Crystal & Space group & System & Method & Remark & Result & measured \\
\hline
tetragonal NiSi$_{3}$P$_{4}$ & I$\bar{4}$2m & (110) in-plane biaxial strain of +1.5% & DFT (PBEsol) & - & E$_{strained}$ − E$_{unstrained}$ 5.421 meV atom⁻¹; average of the two in-plane principal stresses (tension taken as positive) 3.347 GPa & - \\
monoclinic Bi$_{2}$Sb$_{2}$Se$_{3}$STe$_{2}$ & Cm & - & LDA (VWN) & doubtful: it includes the strain energy of another functional's geometry & energy relative to the ordered Pm structure -1.364 meV atom⁻¹ & - \\
rhombohedral NaBrF$_{2}$ & R$\bar{3}$m & - & PET-MAD-S 1.6 (machine-learned potential) & doubtful: the cell is unstable against strain in DFT & elastic constant C$_{11}$ -341.5 GPa; elastic constant C$_{12}$ 365.6 GPa; elastic constant C$_{13}$ 19.88 GPa; elastic constant C$_{33}$ 149.0 GPa; elastic constant C$_{44}$ -349.7 GPa & - \\
CaSeO4 & I41/a & - & DFT (PBE) & - & static k value 11.4 & - \\
cubic cesium lead fluoride & Pm$\bar{3}$m & - & SCAN & - & mean atomic volume 22.0 A^3/atom & volume = 22.12 Å³/atom (diffraction) \\
tetragonal Mg$_{2}$AgSn$_{2}$ & I4$_{1}$/amd & cell parameters taken from Li$_{2}$AgSn$_{2}$ & DFT (PBE) & - & density of states within about 0.2 eV of the Fermi energy 0.391 states/eV per atom & - \\
tetragonal SrTi$_{2}$GeO$_{6}$ & P4/mmm & - & hybrid DFT (HSE06) & - & computed band-gap energy 3.45 eV & - \\
orthorhombic Sn$_{2}$SSe & Pmn2$_{1}$ & - & rev-vdW-DF2 & - & ΔE$_{f}$ -0.53 eV/atom & - \\
LaB12Ge & P4/mmm & - & DFT (PBEsol) & - & ΔE$_{f}$ -0.10 eV/atom & - \\
Ru5Ir & P-6m2 & +0.8% uniaxial strain along [1-100] & DFT (PBEsol) & doubtful: the k-mesh, or the interpolation on it, may be too coarse & density of states within about 0.2 eV of the Fermi energy 0.806 states/eV per atom & - \\
orthorhombic HfZr$_{2}$TiN$_{4}$ & Cccm & - & MS2 & - & density of states within about 0.4 eV of the Fermi energy 0.341 states/eV per atom & - \\
Al1 Fe1 P2 S6 & - & ultrathin sheet, +1.2% uniaxial strain along a shortest lattice vector & DFT (PBEsol) & - & VBM depth below vacuum 4.46 eV & - \\
tetragonal Cs$_{2}$RbF$_{3}$ & I4/mmm & - & DFT (PBE) & - & direction-averaged hole mass m$_{h}$ (harmonic mean) 2.113 m₀; modulus of rigidity (Hill average) 10.28 GPa; E$_{VRH}$ 26.59 GPa; elastic constant C$_{11}$ 34.83 GPa; elastic constant C$_{12}$ 17.49 GPa & - \\
lonsdaleite germanium & - & uniaxial strain ∥ [11$\bar{2}$0]: -1.5% & PET-OMAD-S (machine-learned potential) & - & mean atomic volume 22.6 A^3/atom & unstrained Ge (Fd-3m): volume = 22.63 Å³/atom (298 K, diffraction) \\
tantalum diselenide & - & free-standing 2D crystal, uniaxial ΔL/L$_{0}$ = +1% along the in-plane direction orthogonal to a shortest lattice vector & DFT (PBEsol) & - & frequency of the lowest Γ-point optical mode (negative values denote imaginary frequencies) 134.1 cm-1 & - \\
cubic strontium chloride & - & cell parameters taken from BaCl$_{2}$ & DFT (PBEsol) & - & average distance from each atom to its closest neighbor 3.146 angstrom; average nearest-neighbor distance at the 8-coordinate Sr site 3.146 angstrom & - \\